Calculated properties

When Au4 Br1 Cl1 Rb6 in I4/mmm, no. 139 is calculated with PET-OMat-S (machine-learned potential), the volume is 36.3 Å³ per atom.
We ran r²SCAN+SOC on Ga1 Pt1 Zr1 in P63/mmc, no. 194 (-0.75% strain applied along the [11-20] axis) and found that its volume is 17.1 Å³ per atom.
We ran PBEsol on Mg2 Pb3 Se3 Te3 Zn1 in P31m, no. 157 and found that its volume is 30.1 Å³ per atom.
When Au2 Bi1 In1 in Pmmn, no. 59 is calculated with SevenNet-0 (machine-learned potential) (remark: doubtful: it relaxed to a cell whose proportions differ from the given one's by over 8%), the volume is 25.0 Å³ per atom.
We ran PBEsol on Na2 P1 S4 Sc1 in P2/m, no. 10 and found that its volume is 19.0 Å³ per atom.
When As1 C2 P1 Ti4 in P-6m2, no. 187 is calculated with SCAN, the volume is 12.9 Å³ per atom.
When Cd1 Pb2 Se2 Te1 in P-3m1, no. 164 is calculated with r2SCAN, the volume is 28.8 Å³ per atom.
When C1 N1 Nb2 Ta2 in P3m1, no. 156 (-2% (11-20) biaxial strain) is calculated with r2SCAN, the volume is 13.4 Å³ per atom.
When Bi2 Se3 in C2/m, no. 12 is calculated with r²SCAN+D3(BJ), the volume is 29.0 Å³ per atom. Experiment gives Bi2 Se3 (R-3m) a volume of 28.38 Å³/atom (diffraction).
We ran HSEsol+SOC on Ga2 Si2 Sr1 in P-3m1, no. 164 and found that its volume is 21.9 Å³ per atom.
We ran r2SCAN on Al3 Ga2 O8 in C2/m, no. 12 (-1% (010) biaxial strain) and found that its volume is 9.6 Å³ per atom.
When As1 Be1 Li1 in P63mc, no. 186 is calculated with PBEsol+D3(BJ), the volume is 12.7 Å³ per atom. As measured, As1 Be1 Li1 (P4/nmm) has a volume of 14.57 Å³/atom (diffraction).
We ran HSE06 on In5GaS8 in I-4 (at 2 GPa) and found that its volume is 22.4 Å³ per atom.
When CdO in R3m is calculated with r2SCAN, the volume is 16.3 Å³ per atom. In the lab, CdO (Fm-3m) shows a volume of 12.94 Å³/atom (diffraction).
We ran SevenNet-l3i5 (machine-learned potential) on Cd5 Pb1 Se6 in C2/m, no. 12 and found that its volume is 24.7 Å³ per atom.
When N1 S1 in P21/c, no. 14 (at 3 GPa) is calculated with rev-vdW-DF2, the volume is 14.7 Å³ per atom.